Computed values

Bi2O6PbSn (space group R-3) by HSE06 => calculated band gap 2.62 eV
güggenite (Cu2MgO3) by HSE03 => atomic volume 10.1 Å^3/atom [measured: volume 9.94 Å³/atom (diffraction)]
CdPbSSe (space group P3m1), lattice parameters set to PbHgSSe values by optB86b-vdW => calculated smallest direct gap 1.419 eV
Ca2Si3 (space group C2/m) by PBEsol => atomic volume 22.2 Å^3/atom
w-BN (space group P63mc) by PBEsol => atomic volume 5.9 Å^3/atom [measured: BN (F-43m): volume 5.91 Å³/atom (diffraction)]
AsBa4Bi3Cd2 (space group Cm) by PBEsol => bulk elastic modulus 32 GPa
AlCa2Pd3 (space group R-3m) by HSE06 => bulk elastic modulus 86 GPa
Al2Sc3Zn (space group P4/mmm), biaxial ε_∥ = -3%, (110) plane by HSEsol => calculated band gap 0.00 eV
CGe3Si2SnTa (space group Cm) by PET-MAD-S 1.6 (machine-learned potential) (remark: without LO-TO splitting) => maximum zone-center phonon frequency (no LO-TO splitting) 751 cm-1
GeSi2Sn3 (space group Cm) by GFN1-xTB (tight binding) => atomic volume 27.5 Å^3/atom
CuNi2PdSc4 (space group R-3m), biaxial ε_∥ = +0.5%, (10-10) plane by MACE-MPA-0 (machine-learned potential) => strain energy 0.410 meV atom⁻¹, mean biaxial stress (tension positive) 0.771 GPa
CdPbF6 (space group R-3) by HSE06 (remark: doubtful: it relaxed to a cell whose proportions differ from the given one's by over 8%) => calculated smallest direct gap 4.260 eV